Benchmark for cubic SnO2 (Pa-3)

Bulk modulus: calculated: PET-OMat-S+D3(BJ) (machine-learned potential) 199.8 GPa; PET-OMat-S (machine-learned potential) 187.9 GPa; r2SCAN 229 GPa; LDA 214.1 GPa; PBE 189.8 GPa; PET-MAD-S 1.6+D3(BJ) (machine-learned potential) 230.1 GPa; PBEsol 211.6 GPa; rigid-ion Morse (force field) 230 GPa; r²SCAN+rVV10 235 GPa; PET-OMAD-S (machine-learned potential) 202.8 GPa | experiment: 246 GPa (powder, multi-anvil X-ray diffraction)